Computed values

r²SCAN+U+rVV10 fit to orders, Monte Carlo predicts that Mn2FeCl6 [Pnnm] (transition: Néel) has a T_N (fit to magnetic configurations) of 104 K.
r²SCAN+U fit to orders, Monte Carlo gives cubic perovskite AgNiF3 a T_N (fit to magnetic configurations) of 216 K.
As measured, MoF3 (rhombohedral VF3 type) has a Néel temperature of 185 K. r²SCAN+U fit to orders, Monte Carlo predicts that MoF3 [Pm-3m] (transition: Néel) has a T_N (fit to magnetic configurations) of 255 K.
r²SCAN+U fit to orders, Monte Carlo predicts that KMn(CO3)2 [P-1] has a T_N (fit to magnetic configurations) of 29 K.
r²SCAN+rVV10 fit to orders, Monte Carlo predicts that CsNaMn2As2 [P4/nmm] (transition: Néel) has a T_N (fit to magnetic configurations) of 477 K.
r²SCAN+U fit to orders, Monte Carlo gives LiMoF4 [I41md] (transition: Néel) a T_N (fit to magnetic configurations) of 2 K.
In the lab, Ba2NiF6 (I4/mmm) shows a Néel temperature of 93 K. r²SCAN+U fit to orders, Monte Carlo gives Ba2NiF6 [I4/mmm] a T_N (fit to magnetic configurations) of 76 K.
r²SCAN fit to orders, Monte Carlo predicts that chalcopyrite AgFeSe2 (transition: Néel) has a T_N (fit to magnetic configurations) of 806 K.
In experiments on LiMnAs (P4/nmm), the Néel temperature is 373.8 K (by neutron diffraction, on a powder). r²SCAN fit to orders, Monte Carlo predicts that LiMnAs [P4/nmm] (transition: Néel) has a T_N (fit to magnetic configurations) of 409 K.
r²SCAN+U+rVV10 fit to orders, Monte Carlo predicts that Rb2MnBr4 [I4/mmm] has a T_N (fit to magnetic configurations) of 42 K.
r²SCAN fit to orders, Monte Carlo predicts that CsMnCrSe2 [P42/mmc] (transition: Néel) has a T_N (fit to magnetic configurations) of 532 K.
r²SCAN+U fit to orders, Monte Carlo predicts that NiTcO3 [R3c] has a T_N (fit to magnetic configurations) of 394 K.